Measurements on Zr2Ni (I4/mcm) find a volume of 18.32 Å³/atom (diffraction). Calculations on tetragonal Zr2Ni (#140) with PET-OMAD-S (machine-learned potential) yield a cell volume per atom of 17.7 Å3/atom.

In experiments on LaScO3 (Pnma) at ambient pressure, the volume is 13.31 Å³/atom (diffraction). With MS2, we obtain for LaScO3 (P-6m2) (at 6 GPa) a cell volume per atom of 17.7 Å3/atom.

When ZnSe (F-43m) at ambient pressure is measured, the volume is 22.55 Å³/atom (diffraction). With PET-MAD-S 1.6 (machine-learned potential), we obtain for zinc-blende ZnSe (at 2 GPa) a cell volume per atom of 22.0 Å3/atom.

With DFT (LDA), we obtain for SrRh2P2 (I4/mmm) a cell volume per atom of 17.5 Å3/atom.

Measurements on SrGa4 (I4/mmm) find a volume of 21.19 Å³/atom (diffraction). With DFT-PBE, we obtain for orthorhombic SrGa4 (#69) a cell volume per atom of 22.1 Å3/atom.

Calculations on gamma TiAl (at 6 GPa) with DFT-PBE yield a cell volume per atom of 15.5 Å3/atom.

In the lab, unstrained ZrH2 (I4/mmm) shows a volume of 9.25 Å³/atom (diffraction). Calculations on epsilon-ZrH2 (I4/mmm) (-3.6% uniaxial strain along [100]) with optB88-vdW yield a cell volume per atom of 9.2 Å3/atom.

Measurements on ScBO3 (R-3c) find a volume of 9.93 Å³/atom (diffraction). Calculations on calcite-type ScBO3 with DFT (LDA) yield a cell volume per atom of 9.7 Å3/atom.

As measured, GaP (F-43m) has a volume of 20.24 Å³/atom (diffraction). With CHGNet 0.3.0 (machine-learned potential), we obtain for 2H-GaP a cell volume per atom of 20.8 Å3/atom.

As measured, CdS (F-43m) has a volume of 24.81 Å³/atom (diffraction). With PET-OMAD-S (machine-learned potential), we obtain for orthorhombic CdS (#36) a cell volume per atom of 24.8 Å3/atom.

When InP (F-43m) is measured, the volume is 25.41 Å³/atom (diffraction). Calculations on wurtzite InP (P63mc) with DFT-PBEsol yield a cell volume per atom of 25.4 Å3/atom.

Experimentally, LaCuO2 (R-3m) has a volume of 18.10 Å³/atom (diffraction). With DFT-PBEsol, we obtain for monoclinic LaCuO2 (#12) (remark: doubtful: it relaxed to a cell whose proportions differ from the given one's by over 8%) a cell volume per atom of 17.7 Å3/atom.

In the lab, unstrained LiBO2 (P21/c) shows a volume of 9.26 Å³/atom (diffraction). Calculations on LiBO2 (I-42d) (+1.5% biaxial strain in the (001) plane) with PET-OMAD-S (machine-learned potential) yield a cell volume per atom of 7.3 Å3/atom.

Calculations on hexagonal PtAl3 (#187) with DFT-r2SCAN yield a cell volume per atom of 15.6 Å3/atom.

Calculations on tetragonal Mo2RuCu (#99) with DFT-PBEsol yield a cell volume per atom of 14.0 Å3/atom.

Measurements on PbSe (Fm-3m) at ambient pressure find a volume of 28.67 Å³/atom (298 K, diffraction). Calculations on rock-salt PbSe (at 4 GPa) with PET-OMAD-S (machine-learned potential) yield a cell volume per atom of 26.5 Å3/atom.